Calculated properties

We ran PET-OMAD-S+D3(BJ) (machine-learned potential) on In2GaAl2N5 (R3m) (remark: without LO-TO splitting) and found that its ω_max(Γ) is 806 1/cm.
We ran EAM (force field) on AgAl (P6̄m2, hexagonal) (remark: doubtful: it relaxed to a cell whose proportions differ from the given one's by over 8%; without LO-TO splitting) and found that its ω_max(Γ) is 247 1/cm.
We ran MACE-MPA-0 (machine-learned potential) on IrCoNi₆Si₈ (Pm, monoclinic) (remark: without LO-TO splitting) and found that its ω_max(Γ) is 398 1/cm.
When Mg₃SSe₂ (I4̄m2, tetragonal) is calculated with PET-OMat-S (machine-learned potential) (remark: without LO-TO splitting), the ω_max(Γ) is 343 1/cm.
We ran DFT (LDA) on InTe (I4/mcm, tetragonal) (remark: without LO-TO splitting) and found that its ω_max(Γ) is 188 1/cm.
We ran DFT-PBEsol on MgSrO₄ (I422, tetragonal) (remark: without LO-TO splitting) and found that its ω_max(Γ) is 886 1/cm.
We ran DFT-r2SCAN on BaSr₂Zr₃O₉ (P3̄m1, trigonal) (on the lattice of BaSr2Ti3O9) (remark: without LO-TO splitting) and found that its ω_max(Γ) is 1051 1/cm.
When 4H-SiC (+2.25% biaxial strain in the (0001) plane) is calculated with DFT (LDA) (remark: without LO-TO splitting), the ω_max(Γ) is 898 1/cm. In the lab, unstrained SiC (3-layer polytype, F-43m) shows a highest zone-centre phonon of 795 cm⁻¹ (Raman).